DFT results

- CuLaAg (space group P4/nmm, No. 129), fixed MgLaCu cell: PBEsol product of resistivity and electron mean free path along the c direction 21.73 10⁻¹⁶ Ω m²
- Cu2AgPd3 (space group P-3m1, No. 164), +2.4% [11-20]/[0001] shear strain: EAM (force field) (remark: without LO-TO splitting) highest Γ-point phonon frequency 235 cm⁻¹
- Pt3Sc2Mg2 (space group R-3m, No. 166): r²SCAN ab-plane electron-phonon resistivity at 300 K 14.99 μΩ-cm, 300 K lattice-scattering resistivity along c 18.78 μΩ-cm, EPC constant λ 0.234, electronic mean free path ℓ at 300 K 10.30 nm
- NiIr3Co4 (space group C222): LDA (remark: doubtful: it includes the strain energy of another functional's geometry) alloy formation enthalpy from the I41/amd parent compounds IrCo and NiCo 34.26 meV/atom
- β-BeO, ε_biax = -1% in the (110) plane: PBEsol mean atomic volume 7.0 Å3/atom; vs measured: unstrained BeO (P42/mnm): volume 6.97 Å³/atom (diffraction)
- ordered In0.4Ga0.4Al0.2P (space group I-4m2, No. 119): r²SCAN mean atomic volume 22.3 Å3/atom
- K2GeH6 (space group Fm-3m, No. 225): PBEsol conduction-band effective mass 0.39 m_0
- RhV2Si2 (space group P4/mbm, No. 127): r²SCAN average DOS within approximately ±0.2 eV of the Fermi level 0.703 states/eV per atom
- ordered Sr0.8Ca0.2S (space group I4/mmm, No. 139): SOGGA11 harmonic average of the effective mass of holes over crystal directions 0.559 m_0
- BeK2Rb2As2 (space group R-3m, No. 166): PET-MAD-S 1.6 (machine-learned potential) Voigt–Reuss–Hill shear modulus 6.04 GPa, Young's modulus E in the Hill approximation 16.19 GPa, C11 30.30 GPa, C12 11.83 GPa, C13 9.12 GPa, C33 31.86 GPa
- Al3Cu2NiTiY2 (space group Amm2, No. 38): SevenNet-l3i5 (machine-learned potential) mean atomic volume 17.4 Å3/atom
- H (space group Pa-3, No. 205), under 4 GPa: vdW-DF (remark: without LO-TO splitting) highest Γ-point phonon frequency 4406 cm⁻¹; vs measured: H2 (P63/mmc) at ambient pressure: highest zone-centre phonon 4150 cm⁻¹ (coherent Raman spectroscopy of the Q1(0) vibron)
- Mg5CaP4 (space group P-3m1, No. 164): r²SCAN formation energy from the elements -0.96 eV/atom
- η-AuSn4 (space group Ccce), +0.8% biaxial strain in the (010) plane: HISS+SOC average DOS within approximately ±0.2 eV of the Fermi level 0.376 states/eV per atom, strain energy per atom 0.845 meV/atom, average in-plane normal stress (+ tensile, − compressive) 0.734 GPa
- Cu2YMg (space group Fm-3m, No. 225): TM average DOS within approximately ±0.2 eV of the Fermi level 0.792 states/eV per atom, average electron speed at the Fermi level 4.455 10⁵ m/s
- RhAgTl2H6 (space group P-3m1, No. 164): HSE06 calculated density 7.080 g/cc, average distance from each atom to its closest neighbor 1.955 Å, unit cell dimension a 5.634 Å, c lattice constant 5.338 Å, ⟨dNN⟩ (Tl site, 9-fold coordination) 2.869 Å